Q: What does SevenNet-l3i5+D3(BJ) (machine-learned potential) give for a F substitutional on O (F_O) in tetragonal LaOCl (P4/nmm, no. 129) (1 out of 8)?
A: The substitutional energy is 0.75 eV.

Task: estimate the HSE06 hybrid DFT result for α-PbO2-type SnO2 (Pbcn, no. 60).
Answer: calculated minimum vertical band gap 2.698 eV
Experiment gives SnO2 (Pbcn) a band gap of 3.74 eV (film, optical transmission).

Q: What does r2SCAN meta-GGA give for Cd8Zn4Se5S3Te4 (P1)?
A: The reciprocal of the direction-averaged inverse hole effective mass is 0.319 m₀ and the E_mix (ref. Cd2ZnSe2Te and Cd2ZnS2Te, both Cm) is -2.447 meV per atom.

Task: estimate the GGA-PBE result for a (110) slab of LiZnP (about 14 Å thick, with indium in place of the outermost lithium).
Answer: ionization potential 3.88 eV

Task: estimate the DFT-LDA result for a VNiSi(110) slab (F-43m, no. 216) (slab thickness = 7.8 Å) (remark: doubtful: it includes the strain energy of another functional's geometry).
Answer: surface formation energy 2.31 J m-2

Q: What does r²SCAN+rVV10 give for MnO (R-3m)?
A: The maximum site-projected spin moment is 4.159 Bohr magnetons.
When MnO (R-3m) is measured, the ordered moment is 4.7 μB (NaCl type, rhombohedrally distorted, for Mn).

Task: estimate the optB86b-vdW result for Ga4N2PAs (P3m1).
Answer: density of states N(E) averaged over approximately EF ± 0.4 eV 0.090 states/eV per atom

Q: What does HSE06@PBE give for a (101) slab of ZnGa2S4 (film thickness ~9 Å, plane indexed on the ordered lattice, O replacing the outermost S atoms)?
A: The calculated minimum vertical band gap is 3.751 eV.

Task: estimate the WC result for a neutral Si monovacancy (V_Si) (site 10 of 13) in GeSi13 (R3m, no. 160) (Si-rich limit, 42-atom supercell) (remark: doubtful: it includes the strain energy of another functional's geometry).
Answer: E_form 3.38 eV

Q: What does DFT-LDA give for LaRu3B2 (P6/mmm, no. 191)?
A: The density of states N(E) averaged over approximately EF ± 0.4 eV is 0.734 states/eV per atom.

Task: estimate the MEAM (force field) result for the (110) surface of MoSi2-type FeAl2 (I4/mmm) (8.4 Å film).
Answer: surface formation energy 1.06 J m-2

Q: What does GGA-PBE give for a neutral Br vacancy in Cs2IBr (I4/mmm) (under -0.8% of biaxial strain in the (001) plane, 32-atom cell, from the pure elements) (remark: doubtful: it includes the strain energy of another functional's geometry)?
A: The E_form is 5.51 eV.

Task: estimate the GGA-PBE result for a (111) slab of Ir2P (about 10 Å thick, with nickel in place of the outermost iridium).
Answer: mean nearest-neighbour (NN) spacing 2.365 Å, out-of-plane distance between the outermost atoms 7.327 Å and nearest-neighbor distance between a substituted site and the rest of the film 2.330 Å

Task: estimate the r2SCAN meta-GGA result for a Si-I(110) slab (H-passivated thin film, t = 13.6 Å).
Answer: CBM depth below vacuum 3.67 eV

Task: estimate the HSEsol result for an Ag2HgSiTe4(100) slab (I-42m, no. 121) (slab thickness = 6.3 Å).
Answer: CBM depth below vacuum 4.05 eV

Q: What does GGA-PBEsol give for ordered Hf0.25Zr0.5Ti0.25O2 (I-4, no. 82) (remark: doubtful: the cell is unstable against strain in DFT)?
A: The elastic constant C11 is 399.7 GPa, the elastic constant C12 is 170.9 GPa, the elastic constant C13 is 96.14 GPa, the elastic constant C33 is 316.2 GPa and the elastic constant C44 is 13.76 GPa.

Task: estimate the GGA-PBE result for a neutral Ta monovacancy (V_Ta) (site 1 of 3) in TaC (P6_3mc, no. 186) (Ta-rich limit, 36-atom supercell) (remark: doubtful: it includes the strain energy of another functional's geometry).
Answer: E_form 4.16 eV

Task: estimate the GGA-PBE result for a neutral P monovacancy (V_P) (next to 1 Ga and 3 In) in CuPt-ordered In0.5Ga0.5P (relative to the pure elements, supercell of 28 atoms) (remark: doubtful: it includes the strain energy of another functional's geometry).
Answer: E_form 1.92 eV

Q: What does GGA-PBE give for a nanosheet of ZrSnS4?
A: The CBM depth below vacuum is 6.29 eV.

Q: What does DFT-LDA give for a FeB-type TiSi(100) slab (slab thickness = 9.8 Å) (remark: doubtful: it includes the strain energy of another functional's geometry)?
A: The surface formation energy is 2.62 J m-2.

Task: estimate the HSE06@PBE result for minrecordite CaZnC2O6.
Answer: calculated band gap 6.21 eV

Q: What does HSE06@PBE give for CsKSnCl6 (F-43m)?
A: The calculated band gap is 3.84 eV.

Q: What does GGA-PBE give for the (111) surface of L12 ScPt3 (Pm-3m) (6.9 Å film)?
A: The density of states N(E) averaged over approximately EF ± 0.2 eV is 0.973 states/eV per atom.

Q: What does WC give for a neutral Zr monovacancy (V_Zr) in Ba2ZrSnO6 (P4/mmm, no. 123) (40-atom supercell)?
A: The net spin magnetisation per cell is 3.989 Bohr magnetons and the maximum site-projected spin moment is 0.273 Bohr magnetons.

Task: estimate the PET-OMat-S+D3(BJ) (machine-learned potential) result for a Pb substitutional on Sc (Pb_Sc) in Sc2InN3 (Immm, no. 71) (1 out of 10).
Answer: substitutional energy 6.91 eV

Task: estimate the GGA-PBEsol result for the (11-20) surface of MgCdTe2 (P3m1) (4.6 Å film).
Answer: calculated minimum vertical band gap 2.600 eV

Q: What does SevenNet-0 (machine-learned potential) give for the (010) surface of Sc2TiSiO7 (Cm) (4.3 Å film)?
A: The surface formation energy is 1.33 J m-2.

Task: estimate the PBE+D3(BJ) result for a Ge substitutional on Sb (Ge_Sb) (next to 2 Ga and 2 In) in InGaAlSb3 (Imm2, no. 44) (with 16.7% germanium).
Answer: calculated HOMO-LUMO gap 0.000 eV

Q: What does GGA-PBE give for LaFePtSi2 (I-4m2)?
A: The formation energy is -0.84 eV/atom.

Q: What does GGA-PBEsol give for the (100) surface of NiCu6 (C2/m) (12.4 Å film)?
A: The surface formation energy is 1.83 J m-2.

Q: What does GGA-PBEsol give for a ferroelectric orthorhombic ZrO2(100) slab (slab thickness = 7.9 Å)?
A: The CBM depth below vacuum is 3.75 eV.
When ZrO2 (phase not stated) is measured, the electron affinity is 2.07 eV.

Q: What does r²SCAN+D3(BJ) give for an ordered W0.5Mo0.5N(10-10) slab (P-3m1, no. 164) (slab thickness = 7.3 Å)?
A: The electron work function is 4.51 eV.